Relaxed structures from a DFT study of Au on Si's site in Si2CN4 (Aea2)

They can include metastable forms and reference structures, such as a clean host or a free molecule. Learned potentials proposed many of the starting structures, and made any amorphous part.

A periodic cell (AuC12N48Si23, charge -1), relaxed in r2SCAN with forces of up to 0.14 eV/Å left:
84
Lattice="10.9346 0 0 5.4673 -6.963 -7.2743 5.4673 6.963 -7.2743" pbc="T T T"
C 16.344 0.033 -14.347
C 10.861 -0.149 -13.692
N 10.818 0.957 -13.177
N 13.738 -1.185 -12.003
N 19.385 -1.172 -11.887
C 19.096 -0.001 -11.893
C 13.653 0.003 -11.803
N 18.776 1.158 -11.836
N 13.557 1.181 -11.547
Si 7.695 -4.124 -9.749
Si 13.175 -4.119 -9.726
Si 10.44 -2.807 -9.735
Si 15.875 -2.745 -9.728
Si 11.51 2.845 -9.739
Si 16.952 2.88 -9.731
Si 8.756 4.125 -9.721
Si 14.236 4.177 -9.718
N 10.783 -1.168 -9.503
N 16.142 -1.095 -9.495
C 10.956 0.027 -9.508
C 16.334 0.091 -9.503
N 16.505 1.283 -9.451
N 11.119 1.221 -9.444
N 17.127 -3.702 -9.1
N 11.659 -3.766 -8.982
N 8.945 -3.213 -8.985
N 14.362 -3.126 -8.992
N 7.541 3.16 -8.964
N 13.024 3.195 -8.97
N 10.283 3.808 -8.978
N 15.765 3.871 -8.963
Au 5.856 -4.679 -7.385
Si 11.489 -4.119 -7.301
Si 8.751 -2.918 -7.289
Si 14.179 -2.77 -7.302
Si 7.698 2.737 -7.305
Si 13.161 2.842 -7.293
Si 15.929 4.129 -7.273
Si 10.411 4.159 -7.303
N 11.032 -5.734 -7.066
N 13.564 -1.184 -7.142
C 8.158 -0.106 -7.083
C 13.557 0.019 -7.091
N 8.09 1.104 -7.086
N 8.217 -1.312 -7.025
N 13.53 1.224 -6.98
N 10.711 5.801 -7.023
N 5.46 5.699 -6.905
N 13.009 -3.823 -6.558
N 10.332 -3.073 -6.57
N 6.172 3.07 -6.56
N 8.906 3.731 -6.562
N 14.392 3.801 -6.56
N 7.821 -4.096 -6.526
N 15.653 -2.963 -6.539
N 11.652 3.232 -6.548
Si 13.145 -4.148 -4.873
Si 4.948 -2.827 -4.884
Si 10.423 -2.754 -4.881
Si 6.036 2.782 -4.867
Si 11.484 2.89 -4.867
Si 8.735 4.165 -4.904
Si 14.253 4.162 -4.889
Si 7.736 -4.202 -4.848
N 10.742 -1.115 -4.591
C 10.909 0.078 -4.634
N 11.059 1.274 -4.612
N 5.207 -1.187 -4.489
C 5.451 -0.011 -4.545
N 5.683 1.175 -4.519
N 13.033 3.194 -4.159
N 10.263 3.886 -4.151
N 6.219 -3.732 -4.128
N 11.653 -3.694 -4.122
N 3.46 -3.259 -4.094
N 8.931 -3.155 -4.112
N 7.553 3.167 -4.135
N 4.829 3.785 -4.14
C 2.706 -0.013 -2.25
N 2.887 -1.206 -2.219
N 8.336 -1.172 -2.176
C 8.227 0.028 -2.197
N 2.502 1.176 -2.228
N 8.114 1.228 -2.152

A periodic cell (AuC12N48Si23, charge -1, atomic moments summing to 1.5 μB), relaxed in r2SCAN with forces of up to 0.20 eV/Å left:
84
Lattice="10.9346 0 0 5.4673 -6.963 -7.2743 5.4673 6.963 -7.2743" pbc="T T T"
C 16.364 0.034 -14.351
C 10.802 -0.196 -13.711
N 10.705 0.894 -13.167
N 13.739 -1.165 -11.973
N 19.381 -1.175 -11.902
C 19.093 -0.004 -11.899
C 13.655 0.031 -11.828
N 18.771 1.155 -11.834
N 13.567 1.218 -11.624
Si 7.692 -4.14 -9.765
Si 13.177 -4.113 -9.722
Si 10.429 -2.806 -9.739
Si 15.902 -2.791 -9.728
Si 11.494 2.844 -9.725
Si 16.943 2.847 -9.736
Si 8.739 4.125 -9.718
Si 14.231 4.177 -9.705
N 10.781 -1.171 -9.499
N 16.218 -1.147 -9.468
C 10.955 0.023 -9.507
C 16.377 0.044 -9.495
N 16.525 1.241 -9.46
N 11.123 1.216 -9.445
N 17.113 -3.794 -9.135
N 11.656 -3.757 -8.981
N 8.926 -3.196 -8.995
N 14.376 -3.135 -8.979
N 7.526 3.154 -8.969
N 13.008 3.202 -8.967
N 10.263 3.798 -8.971
N 15.751 3.823 -8.965
Au 5.81 -4.721 -7.35
Si 11.487 -4.118 -7.303
Si 8.736 -2.871 -7.312
Si 14.201 -2.772 -7.297
Si 7.696 2.765 -7.304
Si 13.145 2.846 -7.293
Si 15.922 4.104 -7.281
Si 10.401 4.165 -7.301
N 11.057 -5.735 -7.06
N 8.273 -1.256 -7.053
N 13.616 -1.187 -7.101
C 8.208 -0.053 -7.09
C 13.569 0.017 -7.081
N 8.148 1.154 -7.069
N 13.494 1.219 -7.004
N 10.729 5.803 -7.038
N 5.472 5.667 -6.944
N 13.013 -3.812 -6.558
N 10.297 -3.106 -6.566
N 6.166 3.056 -6.559
N 8.887 3.776 -6.565
N 14.387 3.788 -6.563
N 7.726 -3.968 -6.514
N 15.698 -2.917 -6.525
N 11.636 3.229 -6.55
Si 13.137 -4.154 -4.873
Si 4.943 -2.807 -4.854
Si 10.413 -2.759 -4.879
Si 6.041 2.787 -4.866
Si 11.477 2.889 -4.866
Si 8.731 4.186 -4.899
Si 14.25 4.156 -4.894
Si 7.71 -4.153 -4.836
N 10.762 -1.124 -4.62
C 10.917 0.072 -4.647
N 11.06 1.268 -4.616
C 5.458 -0.006 -4.512
N 5.707 1.175 -4.516
N 5.201 -1.178 -4.427
N 13.033 3.188 -4.177
N 10.256 3.889 -4.158
N 6.198 -3.729 -4.111
N 11.637 -3.714 -4.127
N 3.444 -3.251 -4.097
N 8.916 -3.129 -4.105
N 7.55 3.188 -4.127
N 4.826 3.78 -4.142
C 2.745 -0.015 -2.261
N 2.619 1.183 -2.267
N 2.867 -1.215 -2.202
C 8.236 0.031 -2.185
N 8.101 1.229 -2.165
N 8.368 -1.167 -2.14

A periodic cell (AuC12N48Si23, charge +1), relaxed in r2SCAN with forces of up to 0.22 eV/Å left:
84
Lattice="10.9346 0 0 5.4673 -6.963 -7.2743 5.4673 6.963 -7.2743" pbc="T T T"
C 21.739 0.002 -14.424
C 16.388 0.076 -14.341
N 13.679 -1.242 -11.897
C 19.127 0.072 -11.91
N 18.847 1.241 -11.905
N 19.415 -1.101 -11.844
Si 13.139 2.575 -11.712
C 13.602 -0.112 -11.524
N 11.555 3.04 -11.361
N 13.501 1.047 -11.147
Si 10.389 -2.91 -9.787
Si 16.888 2.835 -9.772
Si 7.596 -4.116 -9.727
Si 13.168 -4.139 -9.719
Si 15.909 -2.849 -9.695
Si 11.376 2.793 -9.656
Si 8.69 4.189 -9.737
Si 14.14 4.166 -9.703
N 16.241 -1.179 -9.493
C 16.394 0.011 -9.531
N 16.542 1.216 -9.522
N 10.985 1.094 -9.342
N 17.045 -3.879 -9.058
C 10.713 -0.043 -9.133
N 11.627 -3.773 -9.002
N 8.877 -3.165 -9.019
N 14.336 -3.123 -8.996
N 7.46 3.223 -9
N 12.922 3.151 -8.979
N 15.66 3.789 -8.994
N 10.407 -1.246 -8.914
N 10.184 3.769 -8.949
Si 9.264 -2.147 -7.713
Si 11.47 -4.078 -7.302
Si 14.243 -2.766 -7.304
Si 7.631 2.902 -7.333
Si 13.099 2.85 -7.276
Si 15.826 4.104 -7.324
Si 10.373 4.204 -7.29
Au 16.212 -5.081 -7.202
N 13.813 -1.134 -7.087
C 13.656 0.056 -7.058
N 10.744 5.849 -7.101
N 16.204 5.789 -7.126
N 11.048 -5.684 -6.969
N 8.403 -5.649 -6.968
N 8.153 -1.154 -6.975
C 8.056 0.071 -7.026
N 13.477 1.25 -6.976
N 7.975 1.259 -7.024
N 12.968 -3.712 -6.572
N 10.241 -3.025 -6.605
N 6.126 3.199 -6.56
N 8.85 3.84 -6.56
N 14.317 3.86 -6.569
N 15.71 -3.122 -6.54
N 11.588 3.24 -6.549
N 7.912 -4.928 -6.263
Si 13.104 -4.073 -4.9
Si 4.928 -2.846 -4.899
Si 10.326 -2.738 -4.895
Si 5.988 2.775 -4.894
Si 11.469 2.882 -4.857
Si 8.714 4.097 -4.868
Si 14.192 4.224 -4.884
N 10.506 -1.1 -4.573
C 5.468 -0.042 -4.609
C 10.831 0.068 -4.63
N 5.535 1.17 -4.648
N 11.126 1.231 -4.646
N 5.403 -1.244 -4.507
N 11.571 -3.691 -4.165
N 12.997 3.254 -4.155
N 4.824 3.858 -4.179
N 3.405 -3.159 -4.115
N 8.825 -3.211 -4.124
N 7.512 3.1 -4.141
N 10.228 3.837 -4.143
N 2.709 1.24 -2.376
C 2.789 0.043 -2.307
N 2.894 -1.155 -2.16
N 8.254 -1.2 -2.173
C 8.152 0.003 -2.185
N 8.038 1.198 -2.125

A periodic cell (AuC12N48Si23, charge +1, atomic moments summing to 1.5 μB), relaxed in r2SCAN with forces of up to 0.12 eV/Å left:
84
Lattice="10.9346 0 0 5.4673 -6.963 -7.2743 5.4673 6.963 -7.2743" pbc="T T T"
C 16.354 0.028 -14.334
C 10.865 -0.18 -13.777
N 10.853 0.966 -13.326
N 13.679 -1.201 -11.969
N 19.279 -1.214 -11.905
C 19.088 -0.019 -11.902
C 13.651 -0.003 -11.829
N 18.876 1.166 -11.842
N 13.602 1.189 -11.628
Si 10.432 -2.801 -9.754
Si 15.811 -2.667 -9.77
Si 7.66 -4.137 -9.739
Si 13.152 -4.149 -9.741
Si 11.485 2.836 -9.725
Si 16.977 2.907 -9.741
Si 8.775 4.187 -9.745
Si 14.22 4.168 -9.694
N 10.704 -1.162 -9.467
N 16.041 -1.042 -9.463
C 10.892 0.031 -9.486
C 16.358 0.12 -9.485
N 11.059 1.225 -9.438
N 16.655 1.281 -9.433
N 17.114 -3.551 -9.079
N 11.65 -3.753 -8.987
N 8.935 -3.259 -9
N 14.358 -3.162 -9.001
N 13.007 3.167 -8.97
N 7.544 3.265 -8.976
N 15.748 3.827 -8.961
N 10.285 3.856 -8.987
Au 5.878 -4.657 -7.468
Si 11.488 -4.137 -7.313
Si 8.773 -2.842 -7.323
Si 14.207 -2.833 -7.314
Si 7.706 2.785 -7.329
Si 13.128 2.794 -7.298
Si 15.89 4.042 -7.277
Si 10.412 4.17 -7.296
C 8.177 -0.051 -7.155
N 8.092 1.152 -7.154
N 11.027 -5.737 -7.069
N 8.251 -1.256 -7.111
C 13.639 -0.029 -7.051
N 13.803 -1.224 -7.021
N 13.455 1.161 -7.023
N 10.724 5.799 -6.993
N 5.372 5.656 -6.919
N 13.012 -3.831 -6.569
N 10.307 -3.107 -6.568
N 15.726 -3.14 -6.573
N 6.181 3.081 -6.557
N 14.374 3.729 -6.55
N 8.898 3.76 -6.567
N 7.827 -3.995 -6.5
N 11.63 3.201 -6.548
Si 13.158 -4.151 -4.878
Si 4.988 -2.863 -4.889
Si 10.427 -2.757 -4.878
Si 6.023 2.771 -4.867
Si 11.451 2.863 -4.87
Si 14.221 4.131 -4.885
Si 8.716 4.163 -4.91
Si 7.758 -4.178 -4.802
N 5.296 -1.221 -4.635
N 10.778 -1.124 -4.637
C 5.465 -0.03 -4.631
C 10.877 0.076 -4.633
N 5.609 1.167 -4.557
N 10.961 1.279 -4.555
N 4.816 3.792 -4.155
N 10.26 3.915 -4.166
N 6.22 -3.776 -4.124
N 11.659 -3.708 -4.135
N 3.463 -3.198 -4.127
N 8.937 -3.135 -4.09
N 7.547 3.139 -4.147
N 13.023 3.11 -4.147
N 2.909 -1.095 -2.25
C 8.209 0.011 -2.16
N 8.352 -1.183 -2.117
C 2.517 0.028 -2.109
N 8.068 1.209 -2.128
N 2.096 1.177 -1.927

A periodic cell (AuC12N48Si23, charge +3), relaxed in r2SCAN with forces of up to 0.27 eV/Å left:
84
Lattice="10.9346 0 0 5.4673 -6.963 -7.2743 5.4673 6.963 -7.2743" pbc="T T T"
C 16.384 0.072 -14.332
N 18.92 1.273 -11.977
N 13.679 -1.255 -11.864
C 19.143 0.094 -11.91
N 19.397 -1.082 -11.786
Si 13.176 2.553 -11.675
C 13.618 -0.128 -11.486
N 11.564 2.988 -11.376
N 13.537 1.032 -11.104
Si 10.364 -2.916 -9.766
Si 16.894 2.825 -9.77
Si 7.635 -4.16 -9.702
Si 13.129 -4.157 -9.717
Si 15.836 -2.818 -9.713
Si 8.704 4.153 -9.744
Si 14.134 4.169 -9.697
Si 11.379 2.756 -9.649
C 16.445 -0.02 -9.513
N 16.589 1.178 -9.542
N 16.301 -1.218 -9.432
N 10.994 1.062 -9.341
N 16.996 -3.937 -9.067
C 10.699 -0.067 -9.126
N 11.599 -3.792 -8.992
N 8.852 -3.186 -8.976
N 14.301 -3.111 -8.996
N 12.92 3.149 -8.976
N 7.462 3.207 -9.001
N 10.19 3.745 -8.955
N 15.649 3.753 -8.986
N 10.371 -1.265 -8.903
Si 9.239 -2.134 -7.683
Au 16.24 -4.935 -7.364
N 16.231 5.891 -7.381
Si 11.434 -4.083 -7.292
Si 14.162 -2.724 -7.321
Si 7.622 2.907 -7.322
Si 13.108 2.884 -7.268
Si 15.819 4.131 -7.335
Si 10.375 4.201 -7.294
N 10.744 5.847 -7.113
N 8.429 -5.678 -6.954
N 8.111 -1.149 -6.967
N 13.918 -1.084 -7.045
C 8.005 0.076 -7.002
C 13.717 0.103 -7.015
N 7.901 1.263 -6.983
N 11.03 -5.686 -6.938
N 13.523 1.291 -6.932
N 12.933 -3.672 -6.57
N 10.216 -3.027 -6.589
N 8.855 3.833 -6.556
N 15.642 -3.219 -6.544
N 11.595 3.248 -6.537
N 6.125 3.279 -6.542
N 14.312 3.928 -6.55
N 7.986 -4.963 -6.213
Si 13.094 -4.049 -4.905
Si 4.973 -2.852 -4.878
Si 10.322 -2.735 -4.885
Si 5.962 2.786 -4.892
Si 11.445 2.865 -4.863
Si 8.688 4.084 -4.868
Si 14.172 4.254 -4.851
C 5.491 -0.047 -4.673
N 5.516 1.164 -4.692
N 5.472 -1.257 -4.605
C 10.833 0.063 -4.605
N 11.135 1.226 -4.619
N 10.51 -1.102 -4.54
N 11.569 -3.694 -4.157
N 4.788 3.845 -4.157
N 8.824 -3.202 -4.11
N 3.422 -3.138 -4.145
N 7.488 3.089 -4.135
N 12.946 3.281 -4.091
N 10.211 3.821 -4.131
C 2.775 0.001 -2.294
N 2.647 1.197 -2.339
N 2.909 -1.187 -2.164
C 8.164 0.006 -2.159
N 8.27 -1.195 -2.146
N 8.073 1.207 -2.082
C 10.915 0.071 -0.305

A periodic cell (AuC12N48Si23, charge +3, atomic moments summing to 1.5 μB), relaxed in r2SCAN with forces of up to 0.15 eV/Å left:
84
Lattice="10.9346 0 0 5.4673 -6.963 -7.2743 5.4673 6.963 -7.2743" pbc="T T T"
C 16.391 0.069 -14.338
N 18.913 1.268 -11.963
N 13.705 -1.251 -11.876
C 19.144 0.09 -11.914
N 19.397 -1.088 -11.801
Si 13.165 2.555 -11.683
C 13.62 -0.126 -11.492
N 11.558 3.001 -11.38
N 13.519 1.031 -11.106
Si 10.382 -2.898 -9.781
Si 16.901 2.845 -9.776
Si 13.136 -4.159 -9.723
Si 7.652 -4.129 -9.732
Si 15.82 -2.784 -9.727
Si 11.377 2.769 -9.659
Si 8.708 4.167 -9.748
Si 14.136 4.168 -9.704
C 16.473 -0.004 -9.508
N 16.637 1.186 -9.534
N 16.301 -1.201 -9.437
N 10.993 1.074 -9.337
C 10.703 -0.056 -9.128
N 11.605 -3.785 -9.002
N 17.029 -3.833 -9.003
N 8.866 -3.187 -8.99
N 14.304 -3.11 -9.001
N 7.461 3.235 -9.001
N 12.917 3.156 -8.983
N 15.648 3.746 -8.992
N 10.189 3.756 -8.959
N 10.378 -1.258 -8.909
Si 9.255 -2.137 -7.689
Si 11.448 -4.087 -7.301
Si 14.185 -2.728 -7.315
Si 7.627 2.902 -7.327
Si 13.103 2.877 -7.279
Si 15.819 4.101 -7.334
Si 10.374 4.203 -7.298
N 16.227 5.831 -7.3
Au 16.178 -5.009 -7.237
N 13.879 -1.094 -7.065
N 10.745 5.845 -7.11
N 11.044 -5.69 -6.954
N 8.122 -1.158 -6.975
C 8.023 0.068 -7.021
C 13.695 0.095 -7.036
N 7.93 1.255 -7.02
N 13.511 1.284 -6.954
N 8.409 -5.72 -6.942
N 12.946 -3.68 -6.577
N 15.67 -3.163 -6.55
N 10.225 -3.036 -6.599
N 6.125 3.237 -6.553
N 8.856 3.831 -6.559
N 14.31 3.905 -6.56
N 11.589 3.241 -6.546
N 7.983 -4.974 -6.223
Si 13.102 -4.054 -4.909
Si 4.962 -2.841 -4.886
Si 10.32 -2.741 -4.894
Si 5.967 2.779 -4.895
Si 11.459 2.86 -4.874
Si 8.693 4.082 -4.875
Si 14.179 4.25 -4.871
N 5.51 1.17 -4.662
N 5.465 -1.251 -4.571
N 10.509 -1.103 -4.571
C 5.486 -0.042 -4.644
C 10.832 0.062 -4.611
N 11.135 1.227 -4.596
N 11.571 -3.695 -4.166
N 4.8 3.856 -4.17
N 8.824 -3.209 -4.119
N 3.417 -3.136 -4.14
N 7.494 3.091 -4.141
N 12.964 3.272 -4.12
N 10.218 3.808 -4.128
C 2.711 0.011 -2.285
N 2.503 1.199 -2.315
N 2.926 -1.165 -2.16
N 8.288 -1.191 -2.163
C 8.175 0.008 -2.167
N 8.077 1.208 -2.089
C 10.856 0.028 -0.135

A periodic cell (AuC12N48Si23, charge -3), relaxed in r2SCAN:
84
Lattice="10.9346 0 0 5.4673 -6.963 -7.2743 5.4673 6.963 -7.2743" pbc="T T T"
C 16.367 0.085 -14.377
C 10.781 -0.281 -13.713
N 10.541 0.773 -13.16
N 19.352 -1.19 -11.917
N 13.801 -1.096 -11.912
C 19.077 -0.016 -11.913
C 13.647 0.103 -11.808
N 18.739 1.139 -11.838
N 13.504 1.286 -11.631
Si 7.693 -4.198 -9.751
Si 13.181 -4.065 -9.713
Si 15.933 -2.874 -9.697
Si 10.404 -2.797 -9.734
Si 16.929 2.789 -9.721
Si 11.48 2.887 -9.75
Si 8.707 4.099 -9.698
Si 14.245 4.199 -9.687
N 10.701 -1.132 -9.571
C 16.454 -0.041 -9.492
C 10.928 0.053 -9.55
N 11.147 1.238 -9.466
N 16.501 1.17 -9.483
N 16.406 -1.242 -9.447
N 17.069 -3.992 -9.202
N 11.665 -3.699 -8.97
N 8.914 -3.212 -8.987
N 14.382 -3.105 -8.974
N 12.981 3.261 -8.963
N 7.516 3.093 -8.949
N 10.235 3.794 -8.949
N 15.743 3.763 -8.941
Au 16.514 -5.101 -7.563
Si 11.511 -4.05 -7.288
Si 8.736 -2.89 -7.28
Si 14.209 -2.681 -7.279
N 13.356 -1.157 -7.342
Si 7.711 2.76 -7.27
Si 13.12 2.868 -7.296
Si 15.944 4.064 -7.256
Si 10.382 4.205 -7.295
C 13.407 0.036 -7.199
N 11.078 -5.686 -7.076
N 8.38 -1.208 -7.133
C 8.311 -0.015 -7.088
N 10.72 5.854 -7.081
N 8.275 1.198 -6.99
N 13.434 1.237 -7.013
N 5.605 5.552 -6.857
N 10.342 -3.042 -6.554
N 8.862 3.848 -6.55
N 14.386 3.773 -6.562
N 7.696 -3.869 -6.507
N 13.036 -3.779 -6.543
N 15.631 -2.611 -6.482
N 6.161 2.965 -6.543
N 11.624 3.284 -6.535
Si 13.14 -4.156 -4.872
Si 7.671 -4.064 -4.895
Si 10.421 -2.755 -4.857
Si 4.899 -2.71 -4.865
Si 11.471 2.904 -4.853
Si 14.244 4.141 -4.895
Si 8.732 4.249 -4.874
Si 6.047 2.777 -4.84
N 11.04 1.271 -4.684
N 10.825 -1.128 -4.55
C 10.937 0.071 -4.641
N 5.781 1.169 -4.446
C 5.454 0.01 -4.338
N 13.029 3.184 -4.169
N 10.254 3.9 -4.153
N 6.168 -3.659 -4.119
N 11.627 -3.75 -4.111
N 3.426 -3.265 -4.069
N 8.914 -3.084 -4.083
N 5.141 -1.137 -4.148
N 7.546 3.244 -4.12
N 4.813 3.764 -4.135
N 2.777 1.142 -2.393
C 2.766 -0.057 -2.278
C 8.261 0.062 -2.164
N 8.021 1.241 -2.216
N 2.77 -1.261 -2.131
N 8.48 -1.124 -2.063

A periodic cell (AuC12N48Si23, charge -2, atomic moments summing to 0.8 μB), relaxed in r2SCAN with forces of up to 0.16 eV/Å left:
84
Lattice="10.9346 0 0 5.4673 -6.963 -7.2743 5.4673 6.963 -7.2743" pbc="T T T"
C 16.356 0.071 -14.371
C 10.838 -0.238 -13.685
N 10.689 0.853 -13.166
N 19.375 -1.177 -11.913
N 13.816 -1.122 -11.92
C 19.087 -0.005 -11.917
N 18.755 1.151 -11.857
C 13.653 0.07 -11.798
N 13.499 1.252 -11.607
Si 7.715 -4.19 -9.782
Si 13.18 -4.072 -9.712
Si 10.413 -2.79 -9.738
Si 15.934 -2.848 -9.696
Si 16.925 2.8 -9.728
Si 11.474 2.885 -9.741
Si 8.701 4.102 -9.696
Si 14.236 4.196 -9.702
N 10.696 -1.131 -9.546
C 16.419 -0.016 -9.493
C 10.92 0.055 -9.533
N 11.132 1.242 -9.456
N 16.469 1.193 -9.486
N 16.363 -1.216 -9.446
N 17.12 -3.916 -9.164
N 11.664 -3.699 -8.97
N 8.922 -3.223 -8.992
N 14.395 -3.131 -8.965
N 7.512 3.09 -8.952
N 12.984 3.255 -8.969
N 10.234 3.804 -8.954
N 15.746 3.793 -8.956
Au 5.847 -4.85 -7.396
Si 11.495 -4.068 -7.294
Si 8.716 -2.902 -7.303
Si 14.206 -2.692 -7.278
N 13.407 -1.154 -7.317
Si 7.698 2.742 -7.276
Si 13.131 2.868 -7.3
Si 15.939 4.085 -7.27
Si 10.379 4.195 -7.295
C 13.451 0.042 -7.186
N 11.067 -5.7 -7.083
N 8.272 -1.262 -7.094
C 8.23 -0.06 -7.074
N 10.705 5.841 -7.062
N 8.202 1.151 -6.999
N 13.473 1.244 -7.011
N 5.557 5.605 -6.875
N 10.294 -3.077 -6.56
N 14.388 3.795 -6.573
N 7.696 -3.966 -6.518
N 13.014 -3.768 -6.547
N 15.643 -2.706 -6.487
N 6.157 3 -6.546
N 11.628 3.273 -6.548
N 8.868 3.802 -6.547
Si 7.663 -4.114 -4.857
Si 13.128 -4.145 -4.875
Si 10.406 -2.761 -4.869
Si 4.886 -2.722 -4.859
Si 11.48 2.893 -4.87
Si 8.745 4.217 -4.875
Si 14.25 4.155 -4.904
Si 6.045 2.781 -4.844
C 10.929 0.065 -4.655
N 11.053 1.263 -4.676
N 10.796 -1.133 -4.58
N 5.772 1.172 -4.462
C 5.442 0.013 -4.372
N 5.123 -1.136 -4.201
N 13.037 3.185 -4.187
N 6.163 -3.667 -4.117
N 11.617 -3.739 -4.117
N 3.416 -3.259 -4.068
N 8.896 -3.105 -4.105
N 7.548 3.232 -4.119
N 4.817 3.773 -4.138
N 10.266 3.877 -4.141
N 2.753 1.145 -2.39
C 2.754 -0.056 -2.281
C 8.251 0.058 -2.176
N 8.044 1.245 -2.187
N 2.755 -1.258 -2.131
N 8.456 -1.13 -2.105

A periodic cell (AuC12N48Si23, atomic moments summing to 0.8 μB), relaxed in r2SCAN with forces of up to 0.20 eV/Å left:
84
Lattice="10.9346 0 0 5.4673 -6.963 -7.2743 5.4673 6.963 -7.2743" pbc="T T T"
C 16.354 0.016 -14.341
C 10.833 -0.124 -13.717
N 10.796 0.994 -13.204
N 13.739 -1.192 -12.009
N 19.379 -1.176 -11.874
C 19.092 -0.004 -11.885
C 13.663 -0.002 -11.835
N 18.782 1.158 -11.836
N 13.577 1.184 -11.608
Si 7.697 -4.125 -9.749
Si 13.178 -4.13 -9.73
Si 10.452 -2.808 -9.74
Si 15.874 -2.725 -9.741
Si 11.506 2.836 -9.724
Si 16.949 2.887 -9.73
Si 8.758 4.133 -9.724
Si 14.23 4.18 -9.706
N 10.795 -1.176 -9.483
N 16.134 -1.084 -9.484
C 10.962 0.02 -9.499
C 16.324 0.103 -9.498
N 11.12 1.214 -9.445
N 16.49 1.295 -9.448
N 17.135 -3.666 -9.095
N 11.664 -3.772 -8.98
N 8.95 -3.21 -8.995
N 14.373 -3.14 -8.988
N 7.541 3.171 -8.973
N 13.025 3.183 -8.967
N 10.283 3.809 -8.979
N 15.765 3.882 -8.961
Au 5.87 -4.622 -7.363
Si 11.484 -4.143 -7.307
Si 8.753 -2.868 -7.32
Si 14.181 -2.791 -7.311
Si 7.695 2.754 -7.313
Si 13.165 2.835 -7.29
Si 10.415 4.148 -7.301
Si 15.92 4.126 -7.273
N 11.039 -5.75 -7.061
N 13.676 -1.195 -7.068
C 8.139 -0.089 -7.091
C 13.623 0.011 -7.058
N 8.068 1.115 -7.094
N 8.197 -1.297 -7.03
N 13.547 1.213 -6.987
N 10.719 5.787 -7.016
N 5.411 5.721 -6.903
N 13.005 -3.82 -6.56
N 10.293 -3.121 -6.565
N 6.178 3.098 -6.558
N 11.654 3.212 -6.551
N 8.909 3.727 -6.564
N 14.392 3.796 -6.554
N 7.784 -4.051 -6.532
N 15.692 -3.02 -6.548
Si 13.139 -4.152 -4.872
Si 4.958 -2.837 -4.861
Si 10.418 -2.761 -4.877
Si 6.039 2.787 -4.87
Si 11.484 2.876 -4.869
Si 8.74 4.156 -4.907
Si 14.25 4.16 -4.883
Si 7.738 -4.192 -4.815
N 10.737 -1.123 -4.631
C 5.455 -0.016 -4.586
C 10.904 0.07 -4.646
N 5.681 1.169 -4.558
N 11.057 1.265 -4.6
N 5.209 -1.194 -4.541
N 13.036 3.174 -4.156
N 10.27 3.884 -4.154
N 6.219 -3.744 -4.119
N 11.65 -3.696 -4.123
N 3.457 -3.248 -4.106
N 8.927 -3.152 -4.104
N 7.556 3.163 -4.135
N 4.829 3.782 -4.141
N 2.89 -1.194 -2.224
N 8.319 -1.176 -2.171
C 2.685 -0.007 -2.216
C 8.219 0.024 -2.191
N 2.448 1.179 -2.145
N 8.117 1.225 -2.141

A periodic cell (AuC12N48Si23, charge +2, atomic moments summing to 0.8 μB), relaxed in r2SCAN with forces of up to 0.24 eV/Å left:
84
Lattice="10.9346 0 0 5.4673 -6.963 -7.2743 5.4673 6.963 -7.2743" pbc="T T T"
C 16.388 0.07 -14.34
N 13.695 -1.241 -11.893
C 19.137 0.084 -11.906
N 18.887 1.259 -11.928
N 19.413 -1.091 -11.82
Si 13.157 2.565 -11.689
C 13.61 -0.118 -11.503
N 11.556 3.018 -11.375
N 13.502 1.038 -11.116
Si 10.373 -2.908 -9.772
Si 16.889 2.822 -9.77
Si 7.623 -4.147 -9.711
Si 13.146 -4.145 -9.72
Si 15.868 -2.836 -9.704
Si 11.375 2.778 -9.657
Si 8.693 4.171 -9.741
Si 14.137 4.169 -9.702
N 16.296 -1.209 -9.469
C 16.427 -0.012 -9.523
N 16.561 1.19 -9.529
N 10.988 1.082 -9.341
N 17.01 -3.934 -9.081
C 10.706 -0.05 -9.127
N 11.612 -3.779 -8.997
N 8.859 -3.17 -8.995
N 14.316 -3.116 -8.995
N 7.459 3.213 -9.001
N 12.918 3.156 -8.978
N 10.185 3.759 -8.954
N 15.652 3.766 -8.991
N 10.391 -1.252 -8.904
Si 9.253 -2.139 -7.695
Au 16.187 -4.987 -7.259
Si 11.452 -4.084 -7.298
Si 14.199 -2.74 -7.311
Si 7.624 2.906 -7.327
Si 13.106 2.869 -7.273
Si 15.818 4.117 -7.333
Si 10.376 4.2 -7.293
N 16.216 5.849 -7.287
N 13.831 -1.11 -7.064
N 10.752 5.843 -7.11
N 11.035 -5.688 -6.957
N 8.14 -1.15 -6.959
C 8.03 0.074 -7.007
C 13.684 0.083 -7.038
N 7.928 1.26 -7
N 13.526 1.278 -6.958
N 8.404 -5.717 -6.936
N 12.954 -3.701 -6.575
N 15.687 -3.14 -6.55
N 10.23 -3.028 -6.597
N 8.854 3.834 -6.561
N 14.313 3.901 -6.558
N 11.592 3.238 -6.542
N 6.125 3.253 -6.55
N 7.968 -4.96 -6.233
Si 13.099 -4.062 -4.903
Si 4.945 -2.839 -4.89
Si 10.326 -2.741 -4.889
Si 5.975 2.788 -4.893
Si 11.459 2.868 -4.858
Si 8.705 4.092 -4.872
Si 14.179 4.237 -4.864
N 5.528 1.174 -4.68
N 10.512 -1.107 -4.554
C 5.476 -0.037 -4.639
C 10.838 0.059 -4.618
N 11.142 1.221 -4.636
N 5.426 -1.243 -4.543
N 11.57 -3.701 -4.162
N 4.803 3.852 -4.163
N 8.825 -3.208 -4.118
N 3.411 -3.147 -4.13
N 7.498 3.106 -4.138
N 12.97 3.268 -4.117
N 10.218 3.821 -4.134
C 2.791 0.023 -2.291
N 2.71 1.223 -2.33
N 2.892 -1.172 -2.163
N 8.269 -1.195 -2.163
C 8.159 0.006 -2.178
N 8.053 1.204 -2.112
C 10.857 0.046 -0.133
